DFT results

In the lab, YVO4 (zircon, I41/amd) shows a band gap of 3.8 eV (single crystal, optical absorption and reflectance). At the rSCAN level, scheelite-type yttrium orthovanadate shows a calculated energy gap of 3.05 eV.

At the DFT-PBEsol level, potassium lutetium sulfide in R-3m shows a formation enthalpy of -1.88 eV atom⁻¹.

In the lab, unstrained LiO (P63/mmc) shows a volume of 8.47 Å³/atom (diffraction). According to PET-OMat-S (machine-learned potential), hexagonal lithium peroxide in P6<sub>3</sub>/mmc (under uniaxial strain of +1.6% in the [11-20] direction) has a cell volume per atom of 8.3 Å^3/atom.

At the DFT-PBE level, Pb2MgS2Se in P-3m1 shows a lowest zone-center optical phonon frequency (negative if imaginary) of 48.37 cm^-1.

According to DFT (LDA), GeSb<sub>2</sub>S<sub>2</sub>Te<sub>2</sub> in R3m has a formation enthalpy of -0.11 eV atom⁻¹.

According to DFT-PBE, In<sub>3</sub>Al<sub>2</sub>P<sub>5</sub> in R3m (biaxially strained by -1.2% in the (0001) plane) has a lattice parameter along the a axis of 4.032 Å, a length of lattice vector c of 50.40 Å, a mass density of 3.884 g cm⁻³, a mean nearest-neighbour (NN) spacing of 2.443 Å, a shortest In–neighbor distance in the first coordination shell of 2.520 Å and a maximum first-shell In–neighbour separation r<sub>max</sub> of 2.581 Å.

At the DFT (LDA) level, Pb2HfTiO6 in Fm-3m shows a formation enthalpy of -2.75 eV atom⁻¹.

At the PBE0@PBE level, MgZnS<sub>2</sub> in R3m shows a calculated minimum vertical band gap of 4.335 eV.

According to PBE+U, ErEuPd8B2 in P6/mmm has a formation enthalpy of -0.55 eV atom⁻¹.

According to DFT-PBE, Mn<sub>5</sub>NiSnGe in Amm2 (under uniaxial strain of -0.5% in the [001] direction) has a maximum first-shell Ni–neighbour separation r<sub>max</sub> of 2.795 Å and a mean strain normal to the load axis of 0.140 %.

According to DFT-PBEsol, SnGeSeS<sub>3</sub> in P1 (under uniaxial strain of -1.5% in the [001] direction) has a cell volume per atom of 26.2 Å^3/atom.

At the DFT-PBEsol level, molybdenum monosulfide in P6<sub>3</sub>/mmc shows a cell volume per atom of 14.0 Å^3/atom.

According to PET-MAD-S 1.6 (machine-learned potential), Pb<sub>2</sub>SnTiO<sub>6</sub> in Fm-3m (biaxially strained by -2.25% in the (001) plane) has a cell volume per atom of 12.5 Å^3/atom.

In experiments on unstrained HfO2 (phase not stated), the band gap is 5.6 eV. According to PBE0@PBE, anatase hafnium oxide (-3% (001) biaxial strain, out-of-plane dimension fixed) has a calculated energy gap of 7.26 eV.

According to DFT-PBE, Fe6SnAs in P-6m2 has a calculated energy gap of 0.00 eV.

At the PET-OMAD-S (machine-learned potential) level, CdPbSSe in R3m (+1.5% biaxial strain in the (11-20) plane) shows a strain energy per atom of 2.876 meV atom⁻¹ and a mean biaxial stress (tension positive) of 1.250 GPa.